{"formula": "Pt2ScB", "sg": "#180", "case": "(20-21)-oriented surface", "xc": "r²SCAN", "surface energy γ [J/m2]": 1.92}
{"formula": "Ca2VO3", "sg": "Immm", "xc": "r2SCAN+U", "heat of formation [eV per atom]": -2.80}
{"formula": "Al5Mn4", "sg": "#12", "xc": "r²SCAN", "calculated E_gap [eV]": 0.00}
{"formula": "TiPd2Al3", "sg": "P-3m1", "xc": "r²SCAN", "theoretical density [g/cm^3]": 6.29, "energy relative to competing phases [meV/atom]": 96, "cohesive energy Ec [eV per atom]": 4.62, "total density of states (TDOS) at EF [per eV per atom]": 0.37}
{"formula": "dimorphite (As4S3)", "sg": "Pnma", "xc": "r2SCAN+rVV10", "mean atomic volume [Å³ per atom]": 26.5, "experiment": "volume 26.28 Å³/atom (diffraction)"}
{"formula": "TaCuCs2Se4", "sg": "#70", "xc": "HSE06", "calculated E_gap [eV]": 2.88}
{"formula": "Mo4FeSr5O15", "sg": "#12", "case": "(110)-oriented surface", "xc": "r²SCAN", "surface energy γ [J/m2]": 1.27}
{"formula": "Co5U", "sg": "#216", "xc": "r²SCAN", "net spin moment [Bohr magnetons per atom]": 0.85}